We ran GAM on NiZrO3 (space group R-3, rhombohedral) and found that its maximum site-projected spin moment is 1.534 μ_B.

We ran HSE03 on MnWC2 (space group P6_3/mmc, hexagonal) (keeping the MnWN2 lattice) and found that its maximum site-projected spin moment is 3.007 μ_B.

When Ba4TiRuO8 (space group Cmmm) (-0.5% uniaxial strain along [010]) is calculated with hybrid DFT (HSE06), the maximum site-projected spin moment is 1.476 μ_B.

When Mn3WO6 (space group R-3, rhombohedral) is calculated with DFT-LDA (remark: not the ground state), the maximum site-projected spin moment is 4.255 μ_B. When Mn3WO6 (Ni3TeO6-type, R3) is measured, the ordered moment is 4.4 μB (for Mn, 5 K, neutron powder diffraction).

When V2MoSe2Te4 (space group P3m1, trigonal) is calculated with r2SCAN+rVV10, the maximum site-projected spin moment is 1.159 μ_B.

We ran B3PW91 on Mn2Cl2BrI (space group Cm, monoclinic) (↑↑ spin arrangement) and found that its maximum site-projected spin moment is 4.562 μ_B.

When Co2PtSiO4 (space group Fmm2) is calculated with hybrid DFT (HSE06), the maximum site-projected spin moment is 2.647 μ_B.

When thortveitite-type Co2P2O7 (120° spiral spin structure) is calculated with DFT-LDA, the maximum site-projected spin moment is 2.554 μ_B and the ΔE with respect to the parallel-spin start is -3.416 meV per Co atom.

We ran DFT (PBEsol) on NiMoO4 (space group Cmcm, orthorhombic) (↑↑ spin arrangement) and found that its maximum site-projected spin moment is 1.509 μ_B. In experiments on NiMoO4 (C2/m), the ordered moment is 1.62 μB (for Ni, 1.5 K, neutron powder diffraction).

When NdMgPO (space group R-3m, rhombohedral) (+1.6% (11-20) biaxial strain) is calculated with hybrid DFT (HSE06), the maximum site-projected spin moment is 2.824 μ_B.

We ran DFT (PBEsol) on Mg3MnO4 (space group Pmmm, orthorhombic) (+0.8% (010) biaxial strain) and found that its maximum site-projected spin moment is 4.323 μ_B, its E_MCA (positive: easy axis, negative: easy plane) is 0.004 meV per atom, its magnetocrystalline anisotropy energy density (positive for an easy axis) is 0.058 MJ/m³, its orbital part of the moment on the most strongly magnetic element is -0.001 μ_B, its energy difference ΔE with respect to the unstrained lattice is 0.953 meV per atom and its mean in-plane normal stress in the tension-positive convention is 2.203 GPa.

We ran BEEF-vdW on Y2CoCuO6 (space group R-3, rhombohedral) (remark: doubtful) and found that its maximum site-projected spin moment is 0.654 μ_B.

When Y2MnZrS6 (space group R3) (spins 120° spiral) is calculated with hybrid DFT (HSE06), the maximum site-projected spin moment is 4.443 μ_B and the energy relative to the ferromagnetically initialized state is -4.540 meV per Mn atom.

When CsCoBr3 (space group Pm-3m, cubic) is calculated with HSE12 (remark: not the ground state), the maximum site-projected spin moment is 2.738 μ_B.

We ran HISS on Li3NpS4 (space group C2/c, monoclinic) and found that its maximum site-projected spin moment is 2.511 μ_B.

We ran mTASK on CrTaF6 (space group P4/mmm, tetragonal) (P4/mmm-type order, 33% pairs of dissimilar atoms) and found that its maximum site-projected spin moment is 3.570 μ_B.

When TiTaO4 (space group P2_1/c, monoclinic) is calculated with MS0, the maximum site-projected spin moment is 0.835 μ_B.

We ran PBEsol+SOC on Ag2FeCuP2O8 (space group P-4, tetragonal) (uniaxial strain ε = +3% along [001]) and found that its maximum site-projected spin moment is 3.706 μ_B and its maximum on-site orbital magnetic moment (absolute value) is 0.119 μ_B.

When Hf2VS4Se2 (space group P3m1, trigonal) (keeping the Mo2VS4Se2 lattice) is calculated with HSE06+D3(BJ), the maximum site-projected spin moment is 1.234 μ_B.

When Cr2S2ClI (space group Pmm2, orthorhombic) is calculated with TM, the maximum site-projected spin moment is 2.959 μ_B.

We ran PBEsol+SOC on AcMnTeO6 (space group P-31m) (remark: not the ground state) and found that its maximum site-projected spin moment is 2.804 μ_B and its maximum on-site orbital magnetic moment (absolute value) is 0.030 μ_B.

We ran DFT (PBEsol) on Ba2MnSe4 (space group Fmmm, orthorhombic) (uniaxial strain ε = -2% along [100]) (remark: not the ground state) and found that its maximum site-projected spin moment is 2.917 μ_B, its energy difference ΔE with respect to the unstrained lattice is 1.874 meV per atom and its tension-positive uniaxial stress is -1.272 GPa.

When Tl2MnSnTe4 (space group I-42m, tetragonal) is calculated with WC, the maximum site-projected spin moment is 4.103 μ_B.

When CuZn2P2O8 (space group P-1, triclinic) (-2.4% (100) biaxial strain) is calculated with DFT (PBEsol), the maximum site-projected spin moment is 0.618 μ_B, the energy difference ΔE with respect to the unstrained lattice is 6.746 meV per atom and the mean in-plane normal stress in the tension-positive convention is -3.816 GPa.